crystal	symmetry	system	experimental value	theory	theoretical band gap [eV]
Lu$_3$YO$_6$	R3, No. 146	-	-	GGA-PBEsol	3.7
Sn$_2$Rb$_2$O$_3$	R$\bar{3}$m, No. 166	-	-	PBE0@PBE	2.3
NbTi$_2$HfN$_4$	C2/m, No. 12	-	-	r²SCAN+SOC	0.0
Zn$_2$SeTe (11$\bar{2}$0) surface	P3m1, No. 156	t$_{film}$ = 8.2 Å	bulk ZnSe0.5Te0.5 (alloy, F-43m): band gap 2.3 eV	WC	2.0
SnGeSeTe (11$\bar{2}$0) surface	R3m, No. 160	t$_{film}$ = 6.3 Å	-	HSE06@PBE	1.0
AlCuRu$_2$ (100) surface	Pmn2$_1$, No. 31	t$_{film}$ = 8.6 Å	-	GGA-PBEsol	0.0
Eu3LuHg2Cd2	P-4m2	-	-	GGA-PBE	0.0
Sr$_2$Cl$_2$BrI (11$\bar{2}$0) surface	R3m, No. 160	t$_{film}$ = 7.2 Å	-	HSE06@PBE	4.7
AgNaO	F$\bar{4}$3m, No. 216	-	-	HSE	0.2
CuAl	-	(11$\bar{2}$0)-oriented slab, thickness ≈ 8 Å, Sn substituted for the outermost Al	-	LDA	0.0
Au$_2$SrAs$_2$ (100) surface	P4/nmm, No. 129	t$_{film}$ = 6.8 Å	-	GGA-PBEsol	0.0
Mg$_8$Ca$_3$Sr	P3m1, No. 156	-	-	r²SCAN	0.0
InOBr (indium oxybromide)	Pmmn, No. 59	ultrathin sheet, 2L	-	PBE+D3(BJ)	2.2
CuAl$_2$	-	(101)-oriented slab, thickness ≈ 10 Å, Pt substituted for the outermost Cu	-	GGA-PBE	0.0
Li4Ag2PbBi	R3m	-	-	PBE+D3	0.0
Ga$_2$In$_4$As$_3$P$_3$	P1, No. 1	-	-	rSCAN	0.6
galena (lead(II) sulfide)	Fm$\bar{3}$m, No. 225	(110) face, t$_{film}$ = 12.5 Å	bulk PbS (cubic, Fm-3m): band gap 0.41 eV (298 K)	PW91	1.1
rocksalt lead telluride	Fm$\bar{3}$m, No. 225	-	band gap 0.31 eV (direct)	HSEsol	1.0
quartz (silica)	P3$_1$21, No. 152	-	band gap 9.0 eV (quartz, approximate)	HSE	7.6
4H-tin disulfide	-	ultrathin sheet, 3L	bulk SnS2 (4-layer polytype, P63mc): band gap 2.22 eV (optical absorption)	PBE+D3	1.3
ZnScInO$_4$ (11$\bar{2}$0) surface	R3m, No. 160	t$_{film}$ = 3.4 Å	-	GGA-PBE	2.5
Ag4BrClI2	I4mm	sheet, 2 layers	-	PBE0@PBE	3.2
Al$_4$TiLa (11$\bar{2}$0) surface	P6/mmm, No. 191	t$_{film}$ = 6.7 Å	-	GGA-PBE	0.0
Sb$_2$Te$_3$ (antimony(III) telluride)	Pnma, No. 62	ultrathin sheet, 2L	bulk Sb2Te3 (R-3m): band gap 0.3 eV (300 K)	HSE06@PBE	0.8